{"compound": "Zr2VRu3Si3", "space_group": "Amm2", "system": "+1% biaxial strain parallel to (001)", "method": "SevenNet-0 (machine-learned potential)", "volume per atom [Å³/atom]": 15.5}
{"compound": "ordered Sn0.5Ge0.25Si0.25", "space_group": "P-4m2", "system": "+0.5% biaxial strain parallel to (001)", "method": "GFN1-xTB (tight binding)", "volume per atom [Å³/atom]": 28.0}
{"compound": "HfZr2N3", "space_group": "P-3m1", "method": "SevenNet-l3i5 (machine-learned potential)", "volume per atom [Å³/atom]": 12.1}
{"compound": "rubidium aluminate", "space_group": "Fd-3m", "system": "+0.8% biaxial strain parallel to (001)", "experiment": "unstrained RbAlO2 (Fd-3m): volume = 15.47 Å³/atom (diffraction)", "method": "RPBE", "volume per atom [Å³/atom]": 17.3}
{"compound": "Pb3SnZr2O9", "space_group": "Cmmm", "system": "at 12 GPa", "method": "revTPSS", "volume per atom [Å³/atom]": 13.3}
{"compound": "CdZnTi2O6", "space_group": "R3", "system": "+1% biaxial strain parallel to (0001)", "method": "PBEsol", "volume per atom [Å³/atom]": 11.1}
{"compound": "ScCo3B2", "space_group": "P6/mmm", "system": "-0.75% biaxial strain parallel to (11-20)", "experiment": "unstrained ScCo3B2 (P6/mmm): volume = 10.23 Å³/atom (diffraction)", "method": "PET-MAD-S 1.6 (machine-learned potential)", "volume per atom [Å³/atom]": 9.9}
{"compound": "Cd2HgSeTe2", "space_group": "P3m1", "system": "+0.75% biaxial strain parallel to (0001)", "method": "Stillinger-Weber (force field)", "volume per atom [Å³/atom]": 32.2}
{"compound": "Cu5Co3", "space_group": "P-6m2", "method": "SevenNet-0 (machine-learned potential)", "volume per atom [Å³/atom]": 12.7}
{"compound": "ordered Mg0.375Zn0.625O", "space_group": "Pm", "system": "+2% biaxial strain parallel to (001)", "method": "PET-MAD-S 1.6 (machine-learned potential)", "volume per atom [Å³/atom]": 12.4}
{"compound": "WMo6C7", "space_group": "P-6m2", "system": "+1.6% biaxial strain in the (11-20) plane", "method": "MACE-MPA-0 (machine-learned potential)", "volume per atom [Å³/atom]": 10.5}
{"compound": "Be12Pt", "space_group": "I4/mmm", "system": "[001] axis strained uniaxially by +1.5%", "method": "PBE", "volume per atom [Å³/atom]": 8.5}